First-principles data

When a neutral Ge monovacancy (10-fold site) in molybdenum digermanide (MoGe₂) (Pnma, No. 62) (supercell size: 24 atoms) is calculated with DFT-PBE, the average DOS within approximately ±0.4 eV of the Fermi level is 0.458 states/eV per atom.
We ran DFT-r2SCAN on ZrScBC₂ (Cmcm, No. 63) and found that its average distance d_avg from Zr to the 5 nearest atoms is 2.334 Å.
When Se incorporated on the P sublattice in GaAlNP (Pmm2, No. 25) (1 out of 8) is calculated with DFT (LDA) (remark: doubtful: it includes the strain energy of another functional's geometry), the substitution energy E_sub is -0.31 eV.
We ran GFN1-xTB (tight binding) on luzonite-type In₀.₂₅Ga₀.₇₅P and found that its mean atomic volume is 23.1 Å³/atom.
When the (100) surface of NbAs (I41md) (3.4 Å film) is calculated with DFT-PBEsol, the WF is 4.91 eV.
When a (100)-oriented surface of ordered Ga₀.₈Al₀.₂Sb (Imm2, No. 44) (8.7 Å slab) is calculated with DFT-PBEsol, the electron affinity is 4.04 eV.
We ran Stillinger-Weber (force field) on Zn₂CdS₃ (Cmc2₁, No. 36) and found that its mean atomic volume is 21.4 Å³/atom.
When In incorporated on the Al sublattice in MgAl₂ (I4₁/amd, No. 141) ((001)-oriented, in-plane biaxial strain of +1.5%, 1 of 16 sites doped) is calculated with DFT-PBE (remark: doubtful: it includes the strain energy of another functional's geometry), the substitution energy E_sub is 0.42 eV.
When lithium tetrachlorogallate (LiGaCl₄) (C2/m, No. 12) is calculated with HSE06@PBE, the theoretical smallest direct gap is 4.501 eV.
When a (010)-oriented surface of WNbO₄ (Cmmm, No. 65) (10.6 Å slab) is calculated with DFT-PBE, the average DOS within approximately ±0.2 eV of the Fermi level is 0.476 states/eV per atom.
When a sheet of Al2TeSe (R3m) (2 layers) is calculated with PBE+D3(BJ), the theoretical smallest direct gap is 1.838 eV.
When a (110)-oriented surface of chalcopyrite copper gallium ditelluride (I4̄2d, No. 122) (4.2 Å slab) is calculated with DFT-PBEsol, the theoretical VBM–CBM gap is 1.23 eV. Measurements on bulk CuGaTe2 (I-42d) find a band gap of 1.2 eV.
We ran DFT-PBEsol on NiAs-type chromium(II) telluride and found that its magnetic moment is 1.70 Bohr magnetons per atom. When it is measured, the saturation moment per atom is 1.2 μB.
We ran DFT-r2SCAN on Cs₂NbSbW₂O₁₂ (C2/m, No. 12) and found that its theoretical VBM–CBM gap is 3.29 eV.
When MgHfN₂ (I4̄2d, No. 122) is calculated with HSE06@PBE, the theoretical VBM–CBM gap is 3.68 eV.
We ran MACE-MPA-0 (machine-learned potential) on K4ZnP2 (R-3m) and found that its mean atomic volume is 34.2 Å³/atom. In the lab, it shows a volume of 34.53 Å³/atom (diffraction).